First-principles data

CSi13 in R3; SCAN; orientationally averaged effective hole mass (harmonic average) 0.303 m0
MgCuCl4, sheet; PBE; WF 6.45 eV
TaMo3S8 in Imm2, (010)-plane biaxial strain: +3%; r2SCAN+D3(BJ); a 3.310 Å; b lattice parameter 24.18 Å; lattice constant c 5.737 Å; mass per unit volume 5.247 g/cm³; average distance from each atom to its closest neighbor 2.435 Å; distance from molybdenum to the closest atom in its first coordination shell 2.430 Å
Cr2Si in P-3m1; PBEsol (remark: doubtful); total magnetic moment per atom 0.58 Bohr magnetons per atom
Al4N3P in P-6m2; HSE06; calculated electronic band gap 1.19 eV
ordered Hf0.5Zr0.5Se2 in I-4m2, ε_[001] = -3%, uniaxial; HSEsol; calculated electronic band gap 0.35 eV
alpha-Co, (0001)-plane biaxial strain: -4.5%; MEAM (force field); strain energy per atom 61.02 meV per atom; mean in-plane stress (negative in compression) -21.55 GPa
CdSnTe2 in Cmmm, +1.5% shear deformation between [010] and [001]; PBE; average distance from each atom to its closest neighbor 3.082 Å; distance from cadmium to the closest atom in its first coordination shell 3.038 Å; distance from Cd to its farthest first-shell neighbor 3.125 Å
Li3Sb in P4/mmm; WC; calculated electronic band gap 0.00 eV [experiment: Li3Sb (α, Na3As type, P63/mmc): band gap = 1.0 eV (thermal gap, approximate)]
TaNbC in P-3m1; r2SCAN; bulk elastic modulus 253 GPa
ordered ZnS0.75Se0.25 in P3m1; PBEsol (remark: without LO-TO splitting); top zone-centre optical mode 335 1/cm
GaAlAs2 in Pmn21, on the lattice of GaAlP2; PBE; isotropic shear modulus μ (Hill approximation) 41.85 GPa; Hill Young's modulus EH 111.1 GPa; polycrystalline Poisson's ratio ν (Hill average) 0.327; aggregate compressional wave velocity VP 5.765 km s⁻¹; aggregate shear-wave velocity VS 2.922 km s⁻¹
LuY2O4Cl in P4/mmm, under 3 GPa pressure; PBE (remark: doubtful); orientationally averaged effective hole mass (harmonic average) 1.148 m0
ordered Si0.5Sn0.5 in C2/c, (001)-plane biaxial strain: +1%; PW91; calculated electronic band gap 0.19 eV
Cu2TlSe2 in I4/mmm, +1.2% biaxial strain in the (100) plane; PET-MAD-S 1.6 (machine-learned potential); atomic volume 21.5 Å^3/atom
NaCuSe in P4/nmm; PET-MAD-S 1.6+D3(BJ) (machine-learned potential); atomic volume 18.0 Å^3/atom [experiment: volume = 19.11 Å³/atom (diffraction)]
PdFe in Pm-3m, on the lattice of CoFe; LDA (remark: doubtful); spin polarization P close to the Fermi level -44.72 %
In2Al5As5Sb2 in R3m, under biaxial strain of +2% in the (0001) plane, other dimensions fixed; PBE; average distance from each atom to its closest neighbor 2.547 Å; distance from antimony to the closest atom in its first coordination shell 2.676 Å; distance from Sb to its farthest first-shell neighbor 2.873 Å
O3-NaCoO2 in R-3m, ε_[1-100] = +1.6%, uniaxial; PET-OMAD-S+D3(BJ) (machine-learned potential); strain energy per atom 1.987 meV per atom; uniaxial stress (tension positive) 4.555 GPa
ordered WS1.5Se0.5 in P3m1; GFN1-xTB (tight binding); atomic volume 17.4 Å^3/atom
ordered Hf0.5Zr0.5O2 in Pc, (001)-plane biaxial strain: -1%; r2SCAN; orientationally averaged effective hole mass (harmonic average) 1.965 m0; strain energy per atom 3.612 meV per atom; mean in-plane stress (negative in compression) -4.915 GPa
TaWO4 in P-6m2, -0.75% biaxial strain in the (0001) plane; optB86b-vdW; calculated electronic band gap 0.00 eV
ordered HgSe0.5Te0.5 in P3m1, ε_[11-20] = +2.4%, uniaxial; PET-OMAD-S (machine-learned potential); atomic volume 31.9 Å^3/atom
TiSiC2 in P3m1; PET-OMAD-S (machine-learned potential); elastic stiffness c44 51.35 GPa; polycrystalline Poisson's ratio ν (Hill average) 0.308; aggregate compressional wave velocity VP 8.974 km s⁻¹; aggregate shear-wave velocity VS 4.723 km s⁻¹; elastic Debye temperature θD 694.0 K